Computed values

| Formula | Space group | Case | Theory | Remark | Result | measured |
|---|---|---|---|---|---|---|
| CdZn₃W₄O₁₆ (cadmium zinc tungsten oxide) | P2, No. 3 | under biaxial strain of +2% in the (100) plane | r2SCAN+D3(BJ)-ATM | - | theoretical bandgap energy 3.29 eV | - |
| TiGa intermetallic | P4/mmm, No. 123 | - | r2SCAN meta-GGA | - | mass per unit volume 5.749 g/cm3; mean nearest-neighbour distance 2.817 angstrom; lattice parameter along the a axis 2.829 angstrom; average of the 12 shortest interatomic distances from the Ga site 2.921 angstrom | - |
| InAg2Bi | Pmmn | - | r2SCAN meta-GGA | - | average volume per atom 23.8 Å^3/atom | - |
| AsBiK₄Na₂ | P-6m2, No. 187 | - | HSE06 hybrid DFT | - | theoretical bandgap energy 0.40 eV | - |
| Ti₅TaN₆ (titanium tantalum nitride) | P-3m1, No. 164 | - | GGA-PBEsol | - | formation energy -1.79 eV atom⁻¹ | - |
| NaBaZr₂O₆ (sodium barium zirconium oxide) | P4/mmm, No. 123 | - | SevenNet-0 (machine-learned potential) | - | wavenumber of the lowest-lying optical phonon at the Brillouin zone centre (negative if imaginary) -62.67 cm⁻¹ | - |
| MgGa₂S₄ (magnesium gallium sulfide) | P-42m, No. 111 | - | r2SCAN meta-GGA | - | average volume per atom 22.0 Å^3/atom | MgGa2S4 (C2/c): volume = 20.81 Å³/atom (diffraction) |
| Zr2AgSi | P4/mmm | - | PET-MAD-S 1.6 (machine-learned potential) | - | bulk modulus K 115 GPa | - |
| Zn₆TiO₈ (zinc titanium oxide) | Fm-3m, No. 225 | ε_[111] = +1.5%, uniaxial | HSE06 hybrid DFT | - | theoretical bandgap energy 3.26 eV | - |
| Y₆BiO₁₂ (yttrium bismuth oxide) | R-3, No. 148 | ε_[0001] = -2.4%, uniaxial | HISS | - | theoretical bandgap energy 0.00 eV | - |
| NbPt₃ intermetallic | P6₃/mmc, No. 194 | cell parameters taken from NbIr₃ | r2SCAN meta-GGA | - | theoretical bandgap energy 0.00 eV | - |
| GeHfO₄ | I-4m2, No. 119 | - | GGA-PBEsol | without LO-TO splitting | highest phonon wavenumber at q = 0 (without LO–TO splitting) 734 cm⁻¹ | - |
| TiRuGe (titanium ruthenium germanide) | P6₃/mmc, No. 194 | - | PET-OMAD-S (machine-learned potential) | - | formation energy -0.55 eV atom⁻¹ | - |
| LaTi₂Ga₂ intermetallic | I4/mmm, No. 139 | cell parameters taken from LaSc₂Ga₂ | r2SCAN meta-GGA | - | D(E) averaged from about 0.2 eV below to about 0.2 eV above E_F 0.898 states/eV per atom; spin polarization around the Fermi energy 11.16 %; maximum site-projected spin moment 1.024 μ_B | - |
| Ag₂Ba₂Lu₂S₅Se | Cm, No. 8 | - | r2SCAN+SOC | - | electron band mass 0.45 m_e | - |
| Cd2SnO4 | Pbam | +0.75% uniaxial strain along [001] | GW (G0W0@HSE06) | - | theoretical bandgap energy 2.13 eV | - |
| half-Heusler PtSnZr | - | ε_[001] = -3%, uniaxial | r2SCAN meta-GGA | - | average volume per atom 21.4 Å^3/atom | - |
| MgPb3O4 | P-43m | - | GAM | without LO-TO splitting | highest phonon wavenumber at q = 0 (without LO–TO splitting) 418 cm⁻¹ | - |
| Zr₃Sb₂ (zirconium antimonide) | R-3m, No. 166 | - | r2SCAN meta-GGA | - | mass per unit volume 6.832 g/cm3; mean nearest-neighbour distance 2.975 angstrom; lattice parameter along the a axis 6.264 angstrom; cell parameter along the c axis 22.19 angstrom; average of the 11 shortest interatomic distances from the Zr site 3.125 angstrom | - |
| HfS₈Si₂Ti | I-4m2, No. 119 | - | GGA-PBEsol | doubtful | ⟨ε_∞⟩ 11.21; zero-frequency electronic refractive index (directional average) 3.348 | - |
| CaMg₃O₄ (calcium magnesium oxide) | Cmmm, No. 65 | - | PET-OMAD-S (machine-learned potential) | - | average volume per atom 10.5 Å^3/atom | - |
| AsO₃Y | R3m, No. 160 | - | HSE06 hybrid DFT | - | electron band mass 0.85 m_e | - |
| Li3AgCl4 | I-42m | - | GGA-PBEsol | doubtful | hole effective mass m_h* harmonically averaged over directions 2.552 m_e | - |
| Ba₂AlNbO₆ (barium aluminum niobium oxide) | Fm-3m, No. 225 | - | r2SCAN meta-GGA | without LO-TO splitting | highest phonon wavenumber at q = 0 (without LO–TO splitting) 761 cm⁻¹ | - |